{"compound": "InAl5N6", "space_group": "R3", "system": "neutral Al-site vacancy (VAl) (site 2 of 3), calculated in a cell of 24 atoms", "method": "HSE03", "calculated largest E_g near the Fermi energy [eV]": 1.592, "calculated gap between the highest occupied and lowest unoccupied levels [eV]": 0.641, "total spin moment per cell [μ_B]": 3, "largest local spin magnetic moment μ_spin [μ_B]": 0.572}
{"compound": "TaAsCl", "space_group": "R3m", "method": "PBE+D3(BJ)", "E_form [eV/atom]": -0.51}
{"compound": "hexagonal rhenium diboride", "space_group": "P63/mmc", "system": "W-for-Re substitution (WRe), substituted fraction x = 1/8", "method": "r²SCAN", "a [Å]": 2.906, "c [Å]": 7.514, "average bond length at the dopant site (8 nearest neighbors) [Å]": 2.267, "relative variation of the volume per atom [%]": 0.523}
{"compound": "TaNbN2", "space_group": "P-6m2", "system": "neutral Nb-on-Ta antisite, 48-atom cell, from the pure elements", "method": "PBEsol", "defect formation enthalpy ΔH_f [eV]": -0.15}
{"compound": "MnP-type nickel germanide(100)", "system": "8.0 Å thin film", "method": "PBE", "E_vac − E_F [eV]": 4.42}
{"compound": "BaGa3Au2", "space_group": "P-3m1", "method": "r²SCAN", "volume [Å^3/atom]": 22.4}
{"compound": "TiSn3S4Se4", "space_group": "R3m", "method": "PET-OMat-S (machine-learned potential)", "G_H [GPa]": 22.20, "Hill Young's modulus E_H [GPa]": 55.33, "C11 [GPa]": 69.90, "C12 [GPa]": 22.65, "C13 [GPa]": 17.42, "C33 [GPa]": 72.61}
{"compound": "TaAsP", "space_group": "C2/m", "method": "r2SCAN+rVV10", "calculated E_gap [eV]": 0.00}
{"compound": "3R-copper indium oxide", "method": "AM05", "calculated largest E_g near the Fermi energy [eV]": 0.255, "calculated gap between the highest occupied and lowest unoccupied levels [eV]": 0.255}
{"compound": "Sc2AlInO6", "space_group": "R3", "method": "LAK", "E_form [eV/atom]": -3.21}
{"compound": "Ta2NbC3(001)", "space_group": "Immm", "system": "14.3 Å thin film", "method": "PBEsol", "surface formation energy [J m-2]": 3.84}
{"compound": "Pb2AlTaO6", "space_group": "Fm-3m", "method": "PBEsol", "electron band mass [m_e]": 0.26}
{"compound": "Sc3Al2N5", "space_group": "C2/m", "method": "PET-OMAD-S (machine-learned potential)", "E_form [eV/atom]": -1.72}
{"compound": "TaWS3Te", "space_group": "P3m1", "method": "r2SCAN+D3(BJ)", "density of states within about 0.4 eV of the Fermi energy [states/eV per atom]": 0.366}
{"compound": "Pb3Si2GeCl18", "space_group": "R32", "method": "PBE+D3(BJ)", "remark": "doubtful", "hole conductivity effective mass (directional harmonic mean) [m_e]": 3.374}
{"compound": "MgInAlO4", "space_group": "Imma", "system": "neutral Al-on-In antisite, 28-atom cell, from the pure elements", "method": "PBEsol", "defect formation enthalpy ΔH_f [eV]": -3.96}
{"compound": "Al3In2GaSe6", "system": "two-dimensional (2D) nanosheet", "method": "PBE0@PBE", "remark": "doubtful", "E_vac − E_VBM [eV]": 6.52}
{"compound": "Pd3In(111)", "space_group": "Pm-3m", "system": "9.1 Å thin film", "method": "PET-MAD-S 1.6 (machine-learned potential)", "surface formation energy [J m-2]": 1.29}
{"compound": "iron phosphorus trisulfide (FePS3)", "system": "neutral Fe-site vacancy (VFe) in a sheet, calculated in a cell of 30 atoms", "method": "HSEsol", "remark": "doubtful", "calculated largest E_g near the Fermi energy [eV]": 1.901}
{"compound": "Nb2AlN3(100)", "space_group": "C2/m", "system": "14.0 Å thin film", "method": "PET-OMat-S (machine-learned potential)", "surface formation energy [J m-2]": 2.40}
{"compound": "AgCoGaO3", "space_group": "Pmn21", "method": "PBE+rVV10L", "density of states within about 0.4 eV of the Fermi energy [states/eV per atom]": 0.475, "spin polarization near the Fermi level [%]": -85.60, "largest local spin magnetic moment μ_spin [μ_B]": 2.541}
{"compound": "FeCoSi4", "space_group": "C2/m", "method": "r²SCAN", "remark": "doubtful: it includes the strain energy of another functional's geometry", "E_form [eV/atom]": -0.22}
{"compound": "HZO (HfZrO4)", "space_group": "I41/a", "method": "SCAN", "calculated largest E_g near the Fermi energy [eV]": 4.809, "calculated gap between the highest occupied and lowest unoccupied levels [eV]": 4.809}
{"compound": "CuAlNCl(11-20)", "space_group": "P3m1", "system": "9.7 Å thin film", "method": "SevenNet-l3i5+D3(BJ) (machine-learned potential)", "surface formation energy [J m-2]": 1.08}
{"compound": "Sr2MnO4", "system": "(001) surface slab, thickness: approx. 12 Å", "method": "LDA", "remark": "not the ground state", "largest local spin magnetic moment μ_spin [μ_B]": 2.578}
{"compound": "antimony(III) selenide (Sb2Se3)", "space_group": "Pnma", "experiment": "volume 26.92 Å³/atom (diffraction)", "method": "PBE+D3(BJ)", "volume [Å^3/atom]": 26.5}
{"compound": "HfZrTi2N4(100)", "space_group": "I4/mmm", "system": "6.6 Å thin film", "method": "SevenNet-l3i5 (machine-learned potential)", "surface formation energy [J m-2]": 1.45}
{"compound": "Al4Se3S", "space_group": "P3m1", "system": "Zn substituting for Al (site 2 of 4), 1 in 16", "method": "PBE+D3", "remark": "doubtful: it includes the strain energy of another functional's geometry", "substitutional energy [eV]": 0.97}
{"compound": "Co2PdNiGe4", "space_group": "Pm", "system": "Cu substituting for Co (6-fold site), 25% Cu", "method": "r²SCAN", "density of states within about 0.4 eV of the Fermi energy [states/eV per atom]": 0.337}
{"compound": "Zn5S3SeTe(010)", "space_group": "Imm2", "system": "5.9 Å thin film", "method": "PET-OMAD-S+D3(BJ) (machine-learned potential)", "surface formation energy [J m-2]": 0.71}
{"compound": "SnSeO4", "space_group": "Pnma", "system": "Bi-for-Sn substitution (BiSn), substituted fraction x = 1/4", "method": "revPBE", "remark": "doubtful: it includes the strain energy of another functional's geometry", "substitutional energy [eV]": 0.97}
{"compound": "Sc4Zr2TiO12", "space_group": "R-3", "method": "PBE", "volumetric mass density [g/cm³]": 4.480, "nearest-neighbor distance averaged over all atoms [Å]": 2.058, "a [Å]": 5.356, "c [Å]": 26.95, "mean nearest-neighbour (NN) distance of titanium for a coordination number of 6 [Å]": 2.002, "mean nearest-neighbour (NN) distance of zirconium for a coordination number of 6 [Å]": 2.114}